{"compound": "rhombohedral Bi2Se3", "space_group": "R-3m, #166", "system": "two-dimensional (2D) nanosheet, N = 3 layers", "method": "PBE+D3(BJ)", "average electron effective mass [m0]": 0.10}
{"compound": "NiAs-type CrSb", "space_group": "P63/mmc, #194", "system": "(10-10) face, t_film = 3.4 Å", "method": "WC", "density of states N(E) averaged over approximately EF ± 0.2 eV [states/eV per atom]": 0.971, "spin polarisation near the Fermi level [%]": 19.85, "maximum local spin moment [μB]": 3.547}
{"compound": "NiPtGe2", "space_group": "Pmn21, #31", "method": "PET-OMat-S (machine-learned potential)", "volume per atom [Å³ per atom]": 15.5}
{"compound": "WVTaSi6", "space_group": "I4mm, #107", "method": "PBEsol", "calculated band gap [eV]": 0.00}
{"compound": "β-InSe", "space_group": "P63/mmc", "system": "sheet, 2 layers", "expt.": "InSe (layered, R3m): electron affinity 4.45 eV (few layers)", "method": "PBE0@PBE", "electron affinity χ [eV]": 4.09}
{"compound": "alpha-ZrSi", "space_group": "Pnma, #62", "method": "PBE", "density of states N(E) averaged over approximately EF ± 0.2 eV [states/eV per atom]": 0.276}
{"compound": "L11 CuNi", "space_group": "R-3m, #166", "system": "(10-10) face, t_film = 6.4 Å", "method": "revPBE", "density of states N(E) averaged over approximately EF ± 0.2 eV [states/eV per atom]": 1.224}
{"compound": "TaFeO4", "space_group": "C2/m, #12", "method": "PBE", "mean interatomic distance between iron and its 6 nearest neighbouring atoms [angstrom]": 2.072}
{"compound": "VCrP2", "space_group": "Imm2, #44", "method": "LDA (VWN)", "calculated band gap [eV]": 0.00}
{"compound": "C15 ZrV2", "space_group": "Fd-3m", "system": "Ti substituting for Zr, 12.5% Ti", "method": "r²SCAN", "a-axis length [angstrom]": 7.310, "average distance from the impurity site to the 16 nearest atoms [angstrom]": 3.005, "volume change per atom [%]": -1.069}
{"compound": "Zn3Cd3TeS2Se3", "space_group": "P31m, #157", "system": "neutral Te on the Se site, supercell size: 36 atoms, reference: pure elements", "method": "MACE-MPA-0+D3(BJ) (machine-learned potential)", "formation energy E_f [eV]": 0.50}
{"compound": "SnSi3O8", "space_group": "Immm", "system": "Ag substituting for Si (6-fold site), 1 in 12", "method": "PBE", "net spin magnetic moment per cell [μB]": 1, "maximum local spin moment [μB]": 0.381}
{"compound": "GaTeCl", "space_group": "Pnnm, #58", "system": "two-dimensional (2D) nanosheet, N = 3 layers", "method": "r2SCAN+D3(BJ)", "calculated band gap [eV]": 2.59}
{"compound": "LaSi2NbO8", "space_group": "I-4m2, #119", "system": "(100) face, t_film = 3.4 Å", "method": "HSE06@PBE", "IP [eV]": 7.94}
{"compound": "MnCd2S3", "space_group": "P3m1, #156", "system": "P dopant on a S site (next to 3 Cd and 1 Mn), on 1 of 12 sublattice sites", "method": "PBE", "remark": "not the ground state", "a-axis length [angstrom]": 4.124, "length of lattice vector c [angstrom]": 9.984, "average distance from the impurity site to the 4 nearest atoms [angstrom]": 2.453, "volume change per atom [%]": -0.580}
{"compound": "GaInPSb", "space_group": "R3m, #160", "system": "(11-20) face, t_film = 4.3 Å", "method": "PBE", "electron affinity χ [eV]": 3.67}
{"compound": "ordered Sn0.9Si0.1", "space_group": "Cm, #8", "system": "neutral vacancy on the Sn sublattice (site 5 of 9), 30-atom supercell", "method": "PBEsol", "density of states N(E) averaged over approximately EF ± 0.4 eV [states/eV per atom]": 0.307}
{"compound": "Sn4SSeTe2", "space_group": "P2/m, #10", "system": "neutral S on the Se site, (001) biaxial strain ε = -1.5% (indexed on the ordered crystal's axes), 32 atoms per cell, elemental reference states", "method": "PBE", "formation energy E_f [eV]": 0.08}
{"compound": "NbTa2N3", "space_group": "R32, #155", "system": "Zr dopant on a Ta site, on 1 of 8 sublattice sites", "method": "r2SCAN+SOC", "calculated ε(lowest unoccupied) − ε(highest occupied) [eV]": 0.000}
{"compound": "Sn4S3O", "system": "two-dimensional (2D) nanosheet", "method": "PBEsol", "average nearest-neighbour interatomic distance [angstrom]": 2.343, "geometric thickness (center to center of the outermost atoms) [angstrom]": 2.752, "a-axis length [angstrom]": 7.919, "b [angstrom]": 8.467, "mean interatomic distance between oxygen and its 3 nearest neighbouring atoms [angstrom]": 2.141, "mean interatomic distance between sulfur and its 3 nearest neighbouring atoms [angstrom]": 2.661}
{"compound": "Zn2AgAu", "space_group": "Fm-3m, #225", "system": "(110) face, t_film = 4.4 Å", "method": "r2SCAN+rVV10", "work function φ [eV]": 4.50}
{"compound": "VPtNi", "space_group": "Pmmm", "system": "(110) surface, 4.3 Å film", "method": "PBEsol", "average nearest-neighbour interatomic distance [angstrom]": 2.418, "vertical distance between the film's topmost and bottommost nuclei [angstrom]": 2.114, "minimum atomic pair distance r_min [angstrom]": 2.316}
{"compound": "Cd2Zn2TeSe3", "space_group": "R3m", "method": "PBE+D3(BJ)", "remark": "doubtful: it includes the strain energy of another functional's geometry", "energy of mixing ΔE_mix (reference states: CdZnTe2 and CdZnSe2, both in space group R3m) [meV atom⁻¹]": 31.21}
{"compound": "CdGeI6", "space_group": "P312, #149", "system": "two-dimensional (2D) nanosheet, N = 4 layers", "method": "PBE+D3(BJ)", "average nearest-neighbour interatomic distance [angstrom]": 2.811, "geometric thickness (center to center of the outermost atoms) [angstrom]": 23.83, "average interlayer distance d [angstrom]": 6.832}
{"compound": "Nb4CN2", "space_group": "I4/mmm, #139", "system": "(100) face, t_film = 11.1 Å", "method": "PBE", "surface energy [J/m^2]": 1.59}
{"compound": "CdSr3Ge4Si", "space_group": "Cm, #8", "method": "PBEsol", "mean interatomic distance between strontium and its 6 nearest neighbouring atoms [angstrom]": 3.247}
{"compound": "SnInAu2Sb2", "space_group": "R3m, #160", "system": "(11-20) face, t_film = 4.8 Å", "method": "PBE", "calculated band gap [eV]": 0.00}
{"compound": "CdO", "system": "two-dimensional (2D) nanosheet", "method": "PBE", "a-axis length [angstrom]": 3.167, "average nearest-neighbour interatomic distance [angstrom]": 2.240, "geometric thickness (center to center of the outermost atoms) [angstrom]": 0.000, "mean interatomic distance between cadmium and its 4 nearest neighbouring atoms [angstrom]": 2.240}
{"compound": "spinel Al2CdO4", "expt.": "formation enthalpy -1917 kJ/mol (298 K, Kubaschewski's thermochemical tables)", "method": "LDA", "remark": "doubtful: it includes the strain energy of another functional's geometry", "heat of formation [eV atom⁻¹]": -2.71}
{"compound": "MoSSe", "space_group": "P-3m1", "system": "sheet, 1 layer", "method": "HSE06@PBE", "remark": "doubtful", "IP [eV]": 6.18}
{"compound": "Mg3Ag4In", "space_group": "R-3m", "system": "Au substituting for Ag (14-fold site), 1 in 16", "method": "PBEsol", "density of states N(E) averaged over approximately EF ± 0.4 eV [states/eV per atom]": 0.262}
{"compound": "HfTi2NbN4", "space_group": "P3m1", "system": "Bi substituting for Ti (site 1 of 2), 1 in 8", "method": "SevenNet-l3i5 (machine-learned potential)", "substitution energy [eV]": 7.54}